DFT results

When gold monosulfide (AuS) in C2/m, #12 is calculated with r²SCAN+rVV10, the calculated band gap is 0.55 eV.
We ran DFT (r2SCAN) on ReRh6Ir4 in C2/m, #12 and found that its calculated band gap is 0.00 eV.
We ran hybrid DFT (HSE06) on magnesium dihydroxide (Mg(OH)2) in R-3m, #166 and found that its calculated band gap is 6.11 eV.
When Sr(NH2)2 in I41/amd is calculated with hybrid DFT (HSE06), the calculated band gap is 3.75 eV.
When PdPtSi in Pnma, #62 is calculated with DFT (r2SCAN), the calculated band gap is 0.00 eV.
When orthorhombic perovskite barium cerate in Pnma, #62 is calculated with hybrid DFT (HSE06), the calculated band gap is 4.13 eV. Experimentally, it has a band gap of 3.2 eV (perovskite).
We ran hybrid DFT (HSE06) on zircon-type LuVO4 in I41/amd and found that its calculated band gap is 4.48 eV. When it is measured, the band gap is 3.8 eV (single crystal).
We ran DFT (r2SCAN) on KSr5TaO8 in Immm, #71 and found that its calculated band gap is 3.41 eV.
We ran hybrid DFT (HSE06) on Ba2InN in P21/m and found that its calculated band gap is 0.00 eV.
When SrPdO2 in P4/mmm, #123 is calculated with hybrid DFT (HSE06), the calculated band gap is 0.36 eV.
We ran hybrid DFT (HSE06) on BiBO3 in Cc and found that its calculated band gap is 4.69 eV.
When Ca5Sb3F in Pnma, #62 is calculated with DD-RSH-CAM with spin-orbit coupling, the calculated band gap is 1.64 eV.
When InGeAsO6 in P312, #149 is calculated with hybrid DFT (HSE06), the calculated band gap is 3.97 eV.
When uranyl selenite (UO2(SeO3)) in P21/m, #11 is calculated with hybrid DFT (HSE06), the calculated band gap is 4.13 eV.
When PuNi3-type YNi3 is calculated with DFT (r2SCAN), the calculated band gap is 0.00 eV.
When La3AsS3 in Pnma is calculated with hybrid DFT (HSE06), the calculated band gap is 0.82 eV.
We ran r²SCAN+rVV10 on Na2Hf3Pd5 in P4mm, #99 and found that its calculated band gap is 0.00 eV.
When mercury(II) fluoride (HgF2) in P-3m1, #164 is calculated with r²SCAN+rVV10, the calculated band gap is 1.10 eV.
When TaTe2I2 in P-1, #2 is calculated with hybrid DFT (HSE06), the calculated band gap is 1.03 eV.
We ran HSE06+D3 on Nb6Mo3O18(SeO3)4(SeO4)2 in C2, #5 and found that its calculated band gap is 4.09 eV.
We ran hybrid DFT (HSE06) on tetragonal GeS2 in I-42d and found that its calculated band gap is 3.58 eV. Experiment gives GeS2 (amorphous) an optical gap of 3.2 eV (298 K, approximate).
When ThCr2Si2-type BaPd2As2 is calculated with r²SCAN+rVV10, the calculated band gap is 0.00 eV. In experiments on it, the band gap is 0 eV (a metal, no gap).
When La3YSb2 in P-4m2, #115 is calculated with r²SCAN+rVV10, the calculated band gap is 0.00 eV.
We ran DFT (r2SCAN) on LiNiF4 in C2/m, #12 and found that its calculated band gap is 1.07 eV.